Volume: calculated and measured

Cs3Cr2Br9 (P63/mmc). In the lab it is 32.60 Å³/atom (diffraction) and 32.56 Å³/atom (diffraction). Calculations give 32.29 Å³/atom with r²SCAN+U+rVV10 and 34.17 Å³/atom with DFT (r2SCAN).

Ti3Hg (Pm-3m). Measurements give 18.07 Å³/atom (diffraction). Calculations give 16.45 Å³/atom with DFT (LDA), 17.45 Å³/atom with MACE-MPA-0 (machine-learned potential), 16.92 Å³/atom with PET-OMAD-S (machine-learned potential), 17.44 Å³/atom with DFT (r2SCAN), 17.14 Å³/atom with SCAN, 16.95 Å³/atom with DFT (PBEsol), 18.07 Å³/atom with revPBE and 17.71 Å³/atom with DFT (PBE).

LaCoAl4 (Pmma). In the lab it is 18.40 Å³/atom (diffraction). Calculations give 18.23 Å³/atom with MACE-MPA-0 (machine-learned potential), 18.27 Å³/atom with DFT (PBE), 18.26 Å³/atom with PET-OMat-S (machine-learned potential), 18.37 Å³/atom with CHGNet 0.3.0 (machine-learned potential), 17.72 Å³/atom with DFT (PBEsol) and 18.09 Å³/atom with DFT (r2SCAN).

C6H8N10O11 (P-1). Measurements give 10.20 Å³/atom (296 K, diffraction). Calculations give 9.74 Å³/atom with r²SCAN+rVV10.

NdIr4B4 (P42/n). In the lab it is 12.81 Å³/atom (diffraction). Calculations give 12.85 Å³/atom with r²SCAN+rVV10, 13.1 Å³/atom with DFT (PBE) and 12.94 Å³/atom with DFT (r2SCAN).

BaHgSn (P63/mmc). Experiment gives 33.17 Å³/atom (diffraction). Calculations give 32.39 Å³/atom with SG4, 32.58 Å³/atom with DFT (PBEsol), 33.37 Å³/atom with r²SCAN+rVV10, 34.23 Å³/atom with DFT (r2SCAN), 34.91 Å³/atom with DFT (PBE) and 34.85 Å³/atom with SevenNet-0 (machine-learned potential).

AuTeCl7 (P-1). Experiment gives 28.47 Å³/atom (diffraction). Calculations give 27.79 Å³/atom with r²SCAN+rVV10 and 28.6 Å³/atom with r²SCAN+D4.

FeF3 (Fd-3m). In the lab it is 17.20 Å³/atom (diffraction). Calculations give 17.39 Å³/atom with r²SCAN+U, 18.03 Å³/atom with PBE+U, 17.27 Å³/atom with DFT (r2SCAN), 17.86 Å³/atom with DFT (PBE) and 17.24 Å³/atom with r²SCAN+U+rVV10.

U3Fe2Ge7 (Cmmm). Measurements give 18.02 Å³/atom (293 K, diffraction). Calculations give 18.53 Å³/atom with DFT (r2SCAN).

dolerophanite (Cu2O(SO4)). Experiment gives 11.94 Å³/atom (diffraction). Calculations give 12.2 Å³/atom with hybrid DFT (HSE06), 12.18 Å³/atom with revTPSS, 12.47 Å³/atom with PET-OMat (a learned potential that was trained on PBE), at its own relaxed structure and not DFT's, 11.93 Å³/atom with DFT (PBEsol), 12.56 Å³/atom with B3LYP, 12.63 Å³/atom with DFT (PBE), 11.91 Å³/atom with DFT (r2SCAN) and 12.18 Å³/atom with PBE0.

Mo2N (I41/amd). In the lab it is 11.76 Å³/atom (diffraction). Calculations give 11.96 Å³/atom with DFT (r2SCAN), 11.62 Å³/atom with revPBE+D3, 11.71 Å³/atom with PBE0, 11.7 Å³/atom with hybrid DFT (HSE06), 12.1 Å³/atom with DFT (PBE), 11.95 Å³/atom with optB86b-vdW, 11.85 Å³/atom with MS2 and 11.57 Å³/atom with DFT (LDA).

NdCrO3 (Pm-3m). In the lab it is 11.77 Å³/atom (diffraction). Calculations give 10.88 Å³/atom with DFT (PBEsol) and 11.82 Å³/atom with PET-OMat-S (machine-learned potential).

Li2Si2O5 (Ccc2). In the lab it is 11.23 Å³/atom (293 K, diffraction). Calculations give 11.34 Å³/atom with hybrid DFT (HSE06), 11.68 Å³/atom with DFT (PBE), 11 Å³/atom with DFT (LDA), 11.28 Å³/atom with DFT (r2SCAN), 11.25 Å³/atom with PET-MAD-S 1.6 (machine-learned potential), 11.35 Å³/atom with SevenNet-0+D3(BJ) (machine-learned potential), 11.41 Å³/atom with DFT (PBEsol) and 11.55 Å³/atom with rigid-ion Morse (force field).

(ClO2)BF4 (Cc). Measurements give 14.11 Å³/atom (diffraction). Calculations give 12.45 Å³/atom with r²SCAN+rVV10 and 12.85 Å³/atom with r²SCAN+D4.

C10H24Ga2I6P2 (P-1). Measurements give 14.84 Å³/atom (120 K, diffraction). Calculations give 14.56 Å³/atom with r²SCAN+rVV10.

Pr2Re3B6 (C2/c). Measurements give 12.39 Å³/atom (diffraction). Calculations give 12.59 Å³/atom with DFT (r2SCAN).